{"compound": "CaMnO3", "space_group": "Pm-3m", "method": "r2SCAN", "maximum site-projected spin moment [μB]": 2.651, "observed": "CaMnO3 (orthorhombic perovskite, Pnma): ordered moment = 2.75 μB (for Mn)"}
{"compound": "Ti2CoNiSi2", "space_group": "Amm2", "system": "+3% biaxial strain in the (010) plane, other dimensions held", "method": "PBEsol", "mean nearest-neighbour (NN) spacing [Å]": 2.426, "minimum first-shell distance around Co [Å]": 2.328, "maximum distance from Co to its first-shell neighbors [Å]": 2.974}
{"compound": "B2 NbRu", "space_group": "Pm-3m, no. 221", "method": "vdW-DF-cx", "V/N [Å³ per atom]": 15.6, "observed": "volume = 16.14 Å³/atom (diffraction)"}
{"compound": "cubic strontium tin oxide", "space_group": "Pm-3m, no. 221", "system": "+1% [111] uniaxial strain", "method": "PBEsol", "calculated band gap [eV]": 1.27, "observed": "unstrained SrSnO3 (orthorhombic perovskite, Pnma): band gap = 4.27 eV (indirect)"}